According to B3LYP, zirconium germanate (ZrGeO$_4$) (I4$_1$/amd) has a calculated electronic band gap of 6.53 eV.
According to DFT (PBEsol), LiCd2GaS4 (I-42m) (-1.5% biaxial strain in the (001) plane) has a lowest zone-centre optic mode frequency (negative when imaginary) of 65.57 1/cm.
According to DFT-LDA, Mg$_2$NF (I4$_1$/amd) ((110) biaxial strain, ε = -1%) has a calculated minimum direct band gap of 2.319 eV.
Experimentally, Cu2O (Pn-3m) has a volume of 12.97 Å³/atom (diffraction). According to DFT-LDA, copper(I) oxide (Cu$_2$O) (Fm$\bar{3}$m) has an atomic volume of 10.4 Å³/atom.
According to HSE06 hybrid DFT, BaZnSnSi2 (I-4m2) has a calculated electronic band gap of 0.00 eV.
Experimentally, NbP (I41md) has a highest zone-centre phonon of 391 cm⁻¹ (single crystal, Raman at room temperature). At the PET-OMat-S (machine-learned potential) level, NbP (Cmcm) (remark: without LO-TO splitting) shows an ω$_{max}$(Γ) of 393 1/cm.
According to HISS, Ti₂TaNbCu₈ (C2/m, monoclinic) has an atomic volume of 13.3 Å³/atom.
At the DFT (PBEsol) level, SrCoZn$_6$ (P4/mmm) shows a calculated electronic band gap of 0.00 eV.
According to HSEsol, Zr$_2$Pt$_2$GeSi (R3m) has a calculated electronic band gap of 1.64 eV.
According to LDA (VWN), CaAuAg (Imm2) has an electronic DOS in a window of about ±0.2 eV centered on the Fermi energy of 0.346 states/eV per atom.
At the rVV10 level, GeAs$_2$Te$_4$ (R$\bar{3}$m) ((0001) biaxial strain, ε = +2.4%) (remark: without LO-TO splitting) shows an ω$_{max}$(Γ) of 169 1/cm.
According to AM05, HfAl$_2$Mn$_3$ (P4/mmm) has an electronic DOS in a window of about ±0.2 eV centered on the Fermi energy of 1.053 states/eV per atom, a spin polarisation in the vicinity of the Fermi level of -37.41 % and a highest spin moment of any atom of 2.786 μ_B.